Computed values

formula; symmetry; case; method; remark; result; lab value
CuScMg₂; F4̄3m; -; rev-vdW-DF2; -; ΔHf -0.1 eV atom⁻¹; -
Mn₂ZrO₆; P3̄1m; -; r²SCAN+rVV10; not the ground state; ΔHf -2.7 eV atom⁻¹; -
BaLi₄Sb₂; R3̄m; -; PET-MAD-S 1.6 (machine-learned potential); -; lowest q = 0 optical phonon frequency ν_opt (minus sign if imaginary) 61.44 1/cm; -
BeSr₂P₂; Cmc2₁; -; DFT (PBEsol); -; average volume per atom 24 Å3/atom; -
TaVMn; Imma; -; vdW-DF3-opt1; -; computed electronic band gap 0.0 eV; -
AlInAgZr; Pmmm; -; r²SCAN+SOC; -; ΔHf -0.3 eV atom⁻¹; -
InSc₂Mg; P4/mmm; -; PET-OMat-S (machine-learned potential); -; "C44 59.19 GPa; VRH Poisson's ratio 0.255; longitudinal sound speed in the polycrystalline material 4.986 km/s; speed of sound (shear waves, polycrystal) 2.861 km/s; ΘD (elastic) 334.9 K"; -
NiTaAs; P6₃/mmc; -; MS-PBEl; -; ΔHf -0.3 eV atom⁻¹; -
ordered Ba₀.₂₅Sr₀.₇₅S; Cmmm; -; DFT (PBEsol); -; "lowest q = 0 optical phonon frequency ν_opt (minus sign if imaginary) 76.49 1/cm; ⟨ε∞⟩ 4.907; lattice thermal conductivity at 300 K, averaged over x, y and z 6.065 W/m-K; isotopically pure lattice thermal conductivity κ_pure at 300 K, averaged over x, y and z 6.099 W/m-K; isotropically averaged refractive index n(λ → ∞) 2.215"; -
Zr4Ti3NbGe4; I-42m; -; r2SCAN meta-GGA; -; average volume per atom 18 Å3/atom; -
CuZrHf₂; P4/mmm; -; HSE06 hybrid DFT; -; computed electronic band gap 0.0 eV; -
ZnSe; R3m; (0001) plane strained biaxially by -1%; HSE06 hybrid DFT; -; average volume per atom 23 Å3/atom; unstrained ZnSe (F-43m): volume = 22.76 Å³/atom (diffraction)
V3B2; P4/mbm; -; HISS; -; N(E) within ~0.2 eV of EF 0.196 states/eV per atom; -
MgZnSe2; I-42d; -; PET-OMAD-S (machine-learned potential); without LO-TO splitting; highest Γ-point phonon frequency 286 1/cm; -
Al₄PAsSb₂; R3m; -; PET-MAD-S 1.6 (machine-learned potential); -; "C44 31.67 GPa; VRH Poisson's ratio 0.265; empirically predicted hardness HV 5.114 GPa; longitudinal sound speed in the polycrystalline material 5.327 km/s; speed of sound (shear waves, polycrystal) 3.014 km/s; ΘD (elastic) 339.2 K"; -
B20 AlPd; -; -; MS-PBEl; -; N(E) within ~0.2 eV of EF 0.262 states/eV per atom; -
ordered La₂Se₁.₅S₁.₅; Pmc2₁; -; rev-vdW-DF2; -; computed direct gap Eg,dir 0.858 eV; -
HfCdCu₂Se₂Te₂; Fmm2; (001) plane strained biaxially by +1%; r2SCAN meta-GGA; -; "lattice parameter a 8.603 Å; b-axis lattice constant 8.662 Å; length of lattice vector c 11.70 Å; mass density 6.332 g/cm^3; nearest-neighbor distance averaged over all atoms 2.534 Å; minimum first-shell coordination distance d_min of Hf 2.538 Å"; -
Hg2Zn3SeTe4; R3m; -; Stillinger-Weber (force field); -; "GH 18.27 GPa; aggregate Young's modulus Y (VRH) 48.78 GPa; C11 77.00 GPa; C12 37.67 GPa; C13 34.62 GPa; C33 76.41 GPa"; -
WNi2; Immm; -; r2SCAN meta-GGA; -; ΔHf 0.0 eV atom⁻¹; -
Bi₂Mg₂BaO₈; R3̄; -; r2SCAN meta-GGA; -; ΔHf -1.8 eV atom⁻¹; -
phenacite-type Ge₃N₄; -; -; DFT (PBEsol); without LO-TO splitting; highest Γ-point phonon frequency 890 1/cm; Ge3N4 (Fd-3m): highest zone-centre phonon = 854 cm⁻¹ (polycrystal, Raman)
AgK₂Sb; Cmcm; -1.5% [100] uniaxial strain; WC; -; average volume per atom 33 Å3/atom; unstrained AgK2Sb (C2221): volume = 33.97 Å³/atom (diffraction)
Ir2CuZn; P4mm; -; MACE-MPA-0 (machine-learned potential); -; lowest q = 0 optical phonon frequency ν_opt (minus sign if imaginary) 105.6 1/cm; -